Computed values

| formula | symmetry | case | functional | remark | result | observed |
|---|---|---|---|---|---|---|
| Mo2Si5C7 | R3m | - | GFN1-xTB (tight binding) | - | volume 12.1 Å^3/atom | - |
| Sc2AlN3 | P-3m1 | -1.2% uniaxial strain parallel to [0001] | DFT-PBE | - | a-axis length 3.112 angstrom; lattice parameter c 7.463 angstrom; calculated density 4.217 g cm⁻³; average nearest-neighbor distance 2.169 angstrom; minimum first-shell distance around Al 2.117 angstrom; longest Al–neighbour distance in the first coordination sphere 2.117 angstrom | - |
| InAlO3 | Cm | - | DFT-PBE | - | volume 11.8 Å^3/atom | - |
| t-HfO2 | - | ε_biax = +2.25% in the (001) plane | DFT (LDA) | - | computed minimum vertical band gap 4.115 eV | unstrained HfO2 (monoclinic, P21/c): smallest direct gap = 5.61 eV (powder, 300 K, diffuse reflectance) |
| Bi2O2BrI | P4mm | - | GW (G0W0 from PBEsol) | - | computed minimum vertical band gap 2.962 eV | - |
| Ta3VO10 | Pm | - | PBE0 | - | computed band-gap energy 3.57 eV | - |
| AsTe2I | Pmma | - | PET-MAD-S 1.6 (machine-learned potential) | without LO-TO splitting | highest phonon wavenumber at q = 0 (without LO–TO splitting) 192 cm-1 | - |
| PdNb2Te6 | - | two-dimensional crystal | DFT-r2SCAN | - | average nearest-neighbor distance 2.722 angstrom; thickness between the outermost atoms 4.234 angstrom; a-axis length 3.597 angstrom; b-axis lattice constant 20.28 angstrom; mean distance between the tellurium site and the 3 closest atoms 2.802 angstrom | - |
| ordered Al0.5Ga1.5O3 | Cm | ε_biax = +1.5% in the (001) plane | HSE06@PBE | - | computed minimum vertical band gap 4.301 eV | Al0.5Ga1.5O3 (alloy, monoclinic beta, C2/m): band gap = 5.15 eV (film, XPS energy loss onset) |
| hcp Co | - | ε_biax = -0.8% in the (0001) plane | PET-OMat-S (machine-learned potential) | - | volume 10.6 Å^3/atom | unstrained Co (P63/mmc): volume = 11.07 Å³/atom (diffraction) |
| jadeite (NaAlSi2O6) | C2/c | +1.5% biaxial strain in the (001) plane, other dimensions held | DFT-r2SCAN | - | m_e* 0.44 m₀ | - |
| Ti2AlN3 | P-3m1 | - | WC | - | near-Fermi-level density of states (DOS, window half-width ≈ 0.2 eV) 0.262 states/eV per atom | - |
| AgCrP2Se6 | - | two-dimensional crystal, uniaxial strain ε_yy = +3.6%, y in-plane and ⊥ shortest lattice vector | DFT-HSE06 | - | E_vac − E_VBM 6.08 eV | - |
| Ti2HfC3 | I4/mmm | - | MACE-MPA-0 (machine-learned potential) | - | volume 11.1 Å^3/atom | - |
| rhombohedral perovskite LaAlO3 | - | - | DFT-r2SCAN | doubtful: it includes the strain energy of another functional's geometry | ΔE_f -3.68 eV per atom | formation enthalpy = -1801.6 kJ/mol (perovskite, 298 K) |
| AuCuSn2 | Pmma | +1.5% uniaxial strain along [010] | SevenNet-0 (machine-learned potential) | - | volume 21.7 Å^3/atom | - |
| bct Sn | I4/mmm | - | DFT-PBEsol | - | a-axis length 3.898 angstrom; lattice parameter c 3.430 angstrom; calculated density 7.562 g cm⁻³; average nearest-neighbor distance 3.247 angstrom; minimum Sn–neighbor distance d_min 3.247 angstrom | a = 3.182, c = 5.831 Å (diffraction); Sn (white, I41/amd): density = 7.265 g/cm³ |
| Na4SiCO6 | C2 | - | DFT-PBE | - | computed band-gap energy 2.85 eV | - |
| alpha-SnO | P4/nmm | -1.5% biaxial strain in the (001) plane | PBE+D3(BJ) | - | volume 17.2 Å^3/atom | unstrained SnO (P4/nmm): volume = 17.48 Å³/atom (diffraction) |
| Li2CdMn3O8 | R-3m | ε_biax = +3% in the (11-20) plane | HSE03 | - | total magnetic moment per atom 0.64 Bohr magnetons per atom | - |
| Na4AsBr | I4/mmm | -3% (001) biaxial strain, out-of-plane dimension fixed | PET-OMAD-S (machine-learned potential) | without LO-TO splitting | highest phonon wavenumber at q = 0 (without LO–TO splitting) 223 cm-1 | - |
| YSc2GaN4 | P4/mmm | +1.5% biaxial strain in the (001) plane | DFT-PBE | - | orientationally averaged effective hole mass (harmonic average) 0.356 m₀; elastic strain energy 4.719 meV atom⁻¹; ⟨σ_∥⟩ (tension positive) 4.121 GPa | - |
| CdScInO4 | R3m | +3% uniaxial strain parallel to [0001] | PBE0 | - | computed band-gap energy 3.14 eV | - |
| BeO | P42/mnm | +2% biaxial strain in the (001) plane | DFT-PBEsol | - | volume 7.4 Å^3/atom | unstrained BeO (P42/mnm): volume = 6.97 Å³/atom (diffraction) |